Simulation summary

compound, symmetry, method, remark, atomic volume [Å^3/atom], experimental value
W2Ta2S3Te5, P3m1, rVV10, -, 24.1, -
AlNb₂N₃, "C2/m, #12", PBEsol, -, 9.8, -
NaLiO8Cl2, Amm2, SCAN, doubtful: the cell isn't fully relaxed, 12.1, -
AgPb3, Fm-3m, r²SCAN, -, 27.8, -
In₈CuAu, "C222, #21", PBE, -, 24.9, -
Ta₄Rb₃KO₁₂, "Cm, #8", PBEsol, -, 16.3, -
Zn₃Hg₂S₄Se, "R3m, #160", PBEsol, -, 22.2, -
Fe3Ni, Cmmm, PET-OMat-S (machine-learned potential), -, 11.4, -
Li4NH, I41/a, r²SCAN, -, 9.6, "volume = 9.79 Å³/atom (293 K, diffraction)"
SnPbI₆, "R3, #146", rev-vdW-DF2, -, 41.3, -
Si₂Ge₅C, "P-42m, #111", PBEsol, -, 19.0, -
AlGaO₃, "R3c, #161", MACE-MPA-0 (machine-learned potential), -, 9.3, -
Al₆FeMo, "C2/m, #12", EAM (force field), doubtful: it relaxed to a cell whose proportions differ from the given one's by over 8%, 16.3, -
ordered In₀.₂Ga₀.₈Sb, "R3m, #160", PET-OMat-S (machine-learned potential), -, 31.3, -
SrInAl2Sb, P3m1, PET-OMAD-S (machine-learned potential), -, 27.4, -
NiPdGeSi, "Pmn2₁, #31", PBEsol, -, 13.9, -